Y2Mo3O12 (Pba2): calculated and measured properties

Volume. Calculations give 16.66 Å³/atom with r2SCAN+U, 16.56 Å³/atom with r2SCANh, 16.65 Å³/atom with r2SCAN meta-GGA and 16.86 Å³/atom with HSE06 hybrid DFT. Experiment gives 16.54 Å³/atom (293 K, diffraction).